Task: estimate the r2SCAN+D3(BJ) result for a substitutional Li impurity at the Sn site (Li_Sn) (site 1 of 7) in Sn₇CdO₈ (space group P4mm) (on 1 of 14 sublattice sites).
Answer: lattice parameter along the a axis 3.799 Å, cell length c 18.65 Å, mean dopant–neighbour distance over the 4 closest atoms 1.997 Å and per-atom volume change ΔV/V0 -1.333 %

Q: What does GGA-PBEsol give for MgBe2Hg9S6Te6 (space group Cm)?
A: The mean atomic volume is 27.4 Å³/atom.

Task: estimate the r2SCAN+SOC result for CuNbTe₂ (space group P2₁/m) (remark: doubtful: it includes the strain energy of another functional's geometry).
Answer: enthalpy of formation -0.39 eV atom⁻¹

Q: What does GGA-PBEsol give for a substitutional Fe impurity at the Ni site (Fe_Ni) (site 4 of 4) in Sn₂Ni₉Sb (space group P4/mmm) (on 1 of 36 sublattice sites)?
A: The average DOS within approximately ±0.4 eV of the Fermi level is 0.661 states/eV per atom, the spin polarization ratio near the Fermi energy is -5.94 %, the net spin magnetic moment per cell is 1.384 μB and the maximum spin magnetic moment on a single atom is 2.026 μB.

Task: estimate the r2SCAN+SOC result for a neutral Si-on-Mg antisite (next to 2 Mg, 8 Rh and 4 Si) in Mg2Rh3Si (space group Cmmm) (36-atom cell).
Answer: average DOS within approximately ±0.4 eV of the Fermi level 0.199 states/eV per atom

Task: estimate the GGA-PBEsol result for Ca4Pb6As6O24BrCl (space group P-3).
Answer: bulk modulus 64 GPa

Task: estimate the r²SCAN result for Sb substituting for Se (site 4 of 6) in a sheet of Hf4ZrS4Se6 (8.33% Sb) (remark: doubtful).
Answer: net spin magnetic moment per cell 0.333 μB and maximum spin magnetic moment on a single atom 0.101 μB

Q: What does HISS+SOC give for the (100) surface plane of AgAlO₂ (silver aluminum oxide) (space group Pna2₁) (t_film = 8.0 Å) (remark: doubtful: it includes the strain energy of another functional's geometry)?
A: The surface energy σ is 1.21 J m-2.

Task: estimate the r2SCAN+D3(BJ) result for a substitutional Sc impurity at the W site (Sc_W) in Mo₃WSe₈ (space group P6̄m2) (on 1 of 4 sublattice sites).
Answer: lattice parameter along the a axis 3.325 Å, cell length c 25.94 Å, mean dopant–neighbour distance over the 6 closest atoms 2.600 Å and per-atom volume change ΔV/V0 1.067 %

Q: What does HSE give for neutral Sc on the Pt site (Sc_Pt) (next to 12 Pt) in Pt₇Sc (space group Fm3̄m) (32-site supercell)?
A: The average DOS within approximately ±0.4 eV of the Fermi level is 0.710 states/eV per atom.

Q: What does HSE give for Sn₂AuRh (space group P3̄m1)?
A: The calculated bandgap energy is 0.00 eV.

Q: What does AM05 give for the neutral Mg vacancy (V_Mg) in CdMgO₂ (space group I4̄2d) (relative to the pure elements, supercell of 32 atoms) (remark: doubtful: it includes the strain energy of another functional's geometry)?
A: The defect formation enthalpy ΔHf is 8.70 eV.

Q: What does HISS+SOC give for the CrTa₃ (110) surface (space group P4/mmm) (t_film = 8.9 Å)?
A: The work function φ is 4.90 eV.

Task: estimate the optB88-vdW result for Ta3Ru4Al (space group R-3m) (remark: doubtful: it includes the strain energy of another functional's geometry).
Answer: enthalpy of formation -0.49 eV atom⁻¹

Q: What does GGA-PBEsol give for TaFe2Pt (space group I-4m2)?
A: The enthalpy of formation is -0.32 eV atom⁻¹.

Task: estimate the HSE result for the Cu₇Ag₂ (100) surface (space group C2/m) (t_film = 15.6 Å).
Answer: work function φ 4.25 eV

Task: estimate the GGA-PBEsol result for neutral Nb on the Ru site (Nb_Ru) in FeRu₂Nb (space group Fm3̄m) (relative to the pure elements, supercell of 32 atoms).
Answer: defect formation enthalpy ΔHf 0.52 eV

Q: What does r²SCAN give for the AlRu₂Ce₂ (010) surface (space group Cmce) (t_film = 9.9 Å)?
A: The surface energy σ is 1.32 J m-2.

Task: estimate the r2SCANh result for AlGa₂Te₃ (space group C2/m).
Answer: calculated bandgap energy 2.01 eV

Task: estimate the GGA-PBEsol result for Ru₄Cr₃V (space group Im3̄m).
Answer: net magnetization 0.77 μB per atom

Task: estimate the HSE result for the FeHfGe (001) surface (space group P4/nmm) (t_film = 18.7 Å).
Answer: calculated bandgap energy 0.00 eV

Task: estimate the vdW-DF2 result for SiP (silicon phosphide) (space group R3̄m).
Answer: calculated smallest valence-to-conduction band gap at the same k-point 1.836 eV
In the lab, SiP (Cmc21) shows a band gap of 1.71 eV.

Task: estimate the r²SCAN result for the (110) surface of Ti3MoCu2 (space group P4/mmm) (8.9 Å film).
Answer: work function φ 4.41 eV

Q: What does rVV10 give for Pb₅S₂I₆ (space group C2/m)?
A: The CBM effective mass is 0.46 m₀.